Simulation summary

Task: estimate the DFT (PBEsol) result for BaCaTi2O6 in P4/mmm.
Answer: lattice constant a 3.908 Å, unit-cell parameter c 7.797 Å, crystal density 5.148 g cm⁻³ and average distance from each atom to its closest neighbor 2.094 Å

Task: estimate the r2SCAN+rVV10 result for Re2SSe3 in P3m1 (on the lattice of W2SSe3).
Answer: DOS within ~0.2 eV of E_F 0.823 states/eV per atom

Task: estimate the r2SCAN meta-GGA result for F6InY in P4/mmm (biaxial ε_∥ = -0.75%, (110) plane).
Answer: atomic volume 19.0 Å³ per atom

Task: estimate the DFT (PBE) result for HfSi4TaV2 in Pmmm (P = 4 GPa).
Answer: computed electronic band gap 0.00 eV

As measured, unstrained Cd0.8Hg0.2Te (alloy, F-43m) has a band gap of 1.05 eV (300 K, optical transmission).
Task: estimate the DFT (PBEsol) result for ordered Cd0.8Hg0.2Te in Imm2 (+0.5% uniaxial strain parallel to [100]).
Answer: computed minimum vertical band gap 0.309 eV

Task: estimate the DFT (PBEsol) result for AlC2Ga2 in I4/mmm.
Answer: atomic volume 11.9 Å³ per atom

Q: What does DFT-LDA give for Pb2NCl in R-3m?
A: The bulk modulus is 71 GPa.

Task: estimate the PET-OMat-S (machine-learned potential) result for NiRu in P4/mmm (+3% uniaxial strain parallel to [100]).
Answer: E(ε) − E(0) 6.631 meV per atom and σ (uniaxial, tension positive) 5.477 GPa

Q: What does DFT (PBEsol) give for K2NiF4-type MnO4Sr2 (remark: not the ground state)?
A: The formation energy is -2.57 eV/atom.

Measurements on CuGaO2 (R-3m) find a volume of 11.32 Å³/atom (diffraction).
Q: What does PET-MAD-S 1.6 (machine-learned potential) give for 2H-CuGaO2?
A: The atomic volume is 10.9 Å³ per atom.

Task: estimate the DFT (PBEsol) result for a sheet of HfSe2 (+4% biaxial strain in its plane).
Answer: E(ε) − E(0) 31.17 meV per atom and mean normal membrane stress (tension positive) 2.931 N/m

Q: What does BLYP give for cubic perovskite MnO3Sr (remark: not the ground state; doubtful)?
A: The DOS within ~0.2 eV of E_F is 0.293 states/eV per atom and the spin polarization ratio near the Fermi energy is 73.72 %.

Task: estimate the DFT-LDA result for Al2NbRu4Ti in Pmm2 (remark: doubtful: it includes the strain energy of another functional's geometry).
Answer: formation energy -0.39 eV/atom

Task: estimate the DFT (PBEsol) result for B20 CoGe in P213 (at 6 GPa).
Answer: lowest zone-centre optic mode frequency (negative when imaginary) 150.3 cm^-1

Task: estimate the PET-OMAD-S (machine-learned potential) result for zinc-blende BrCu (uniaxial ε_[111] = +2%, ε_⊥ = 0).
Answer: lowest zone-centre optic mode frequency (negative when imaginary) 131.9 cm^-1

Q: What does SevenNet-l3i5 (machine-learned potential) give for GeNi2Pt2Si in Cm (remark: doubtful: it relaxed to a cell whose proportions differ from the given one's by over 8%)?
A: The bulk modulus is 162 GPa.